First-principles data

| Formula | Symmetry | System | Functional | Remark | Result |
|---|---|---|---|---|---|
| LaMg$_{4}$Ag$_{2}$ | P4$_{2}$/mnm | - | r2SCAN+rVV10 | - | volume per atom 22.7 Å³ per atom |
| Ca$_{3}$Fe$_{2}$O$_{7}$ | Cmc2$_{1}$ | - | r2SCAN | the magnetic order is undecided | magnetic moment 0.00 μ_B/atom |
| zircon-type LuVO$_{4}$ | I4$_{1}$/amd | - | DD-r2SCANH with spin-orbit coupling | - | energy by which the lowest direct gap exceeds the band gap with the DD-r2SCANH functional 0.00 eV |
| thortveitite-type In$_{2}$Ge$_{2}$O$_{7}$ | - | - | r2SCAN | - | K$_{0}$ 150 GPa |
| Ti$_{3}$NbN$_{4}$ | Pm-3m | - | r2SCAN | - | density ρ 6.18 g/cc; signed distance to the hull of all other phases (positive above) 61 meV per atom; atomization energy per atom 6.68 eV atom⁻¹; DOS at the Fermi level 0.43 per eV per atom |
| MgCd2ZnTe4 | I-4 | - | r2SCAN, without spin-orbit coupling, over all directions | - | electron effective mass m* 0.14 m_0 |
| TiIrZn | P-3m1 | - | r2SCAN | - | computed band gap 0.00 eV |
| MnSb$_{2}$Se$_{4}$ | R-3m | - | r2SCAN+rVV10 | - | magnetic moment 0.00 μ_B/atom |
| Cs2PtAs2 | Cmcm | - | HSE06 | - | computed band gap 1.56 eV |
| Sr$_{5}$Sb$_{3}$ | P6$_{3}$/mcm | - | r2SCAN+rVV10 | - | density ρ 4.60 g/cc; signed distance to the hull of all other phases (positive above) -42 meV per atom; atomization energy per atom 3.49 eV atom⁻¹; DOS at the Fermi level 0.04 per eV per atom |
| Cr$_{3}$GaC$_{2}$ | P6$_{3}$/mmc | - | r2SCAN | - | largest atomic magnetic moment 1.86 μB; spontaneous magnetization 0.41 T; abs((N_↑ − N_↓)/(N_↑ + N_↓)) at E$_{F}$ 13 %; energy of the lowest non-ferromagnetic order relative to the ferromagnetic state -37 meV per magnetic atom |
| CaGe3O4 | P-62c | - | r2SCAN | - | ΔH$_{f}$ -1.78 eV atom⁻¹ |
| LiSr2O2Cl | R-3m | - | an estimate of Ce³⁺'s light (PBEsol ΔSCF and a learned potential's force constants, scaled to measurement) | - | estimated Ce³⁺ 5d–4f photoluminescence (PL) energy 1.96 eV |
| Hf$_{2}$Mn$_{3}$Ge | P6$_{3}$/mmc | - | r2SCAN | - | ΔH$_{f}$ -0.36 eV atom⁻¹ |
| keithconnite (Pd$_{20}$Te$_{7}$) | - | - | r2SCAN+rVV10 | - | K$_{0}$ 135 GPa |
| T2-MgAl$_{2}$C$_{2}$ | - | - | derived from a search for surface states (r2SCAN) | - | surface band gap as a percentage of the bulk gap at the semi-local level 98 % |
| Cd5SeS4 | R3m | Li on Cd's site | the study of a defect (r2SCAN+rVV10, against HSE06's band edges) | - | defect formation energy E$_{f}$ (E$_{F}$ at midgap, most favorable chemical potentials) 0.29 eV |
| Fe2Co3Si | P-3m1 | (0001) surface | r2SCAN | - | surface energy 2.63 J m-2 |
| Hf3Zn5 | Cmcm | (111) surface | RPBE | - | hydrogen adsorption energy calculated with the RPBE functional -0.69 eV |
| Ga$_{2}$AlAsTe$_{3}$ | P1 | (101)-oriented surface | r2SCAN | - | surface energy 0.38 J m-2 |
| Li2Mg2Ag5 | P-1 | (021) surface | r2SCAN | - | WF 3.98 eV |
| Ca$_{2}$Rh$_{3}$Ga$_{5}$ | Ibam | (121)-oriented surface | r2SCAN | - | surface energy 1.20 J m-2 |
| spinel ZnGa2O4 | Fd-3m | - | the study of doping limits (r2SCAN, against HSE06's band edges) | - | p-type pinning energy relative to the VBM 2.05 eV |
| Ba$_{8}$Br$_{15}$ | Pm | - | r2SCAN+rVV10 | - | largest atomic magnetic moment 0.04 μB; spontaneous magnetization 0.01 T |
| SbTeSe$_{4}$ | P2/m | compare: mixture | RPBE | - | volume calculated with the RPBE functional 38.41 Å³ per atom; RPBE formation energy -0.029 eV atom⁻¹ |
| Ca$_{2}$Zn$_{5}$Si | Cmcm | (132)-oriented surface | r2SCAN | - | surface energy 0.92 J m-2 |
| NaTbCdTe$_{3}$ | Cmcm | - | r2SCAN+rVV10 | 4f moments left out | magnetic moment 0.00 μ_B/atom |
| CdAlSbS | R3m | - | r2SCAN | no self-trapped carrier was found | hole self-trapping energy 0.00 eV |
| Fe$_{11}$Si$_{5}$ | Pm-3m | - | r2SCAN | - | shear modulus of elasticity 106 GPa; Young modulus 276 GPa |
| AuBe5-type ZrNi$_{5}$ | F-43m | - | r2SCAN | - | density ρ 8.70 g/cc; signed distance to the hull of all other phases (positive above) 0 meV per atom; atomization energy per atom 5.13 eV atom⁻¹; DOS at the Fermi level 0.68 per eV per atom |
| SrV$_{2}$O$_{5}$ | Pmmn | (031)-oriented surface | r2SCAN | - | surface energy 0.99 J m-2 |
| RbZnScSe$_{3}$ | Cmcm | - | HSE06 | - | computed minimum direct band gap 2.68 eV; computed electronic band gap E$_{g}$ with SOC included 2.52 eV |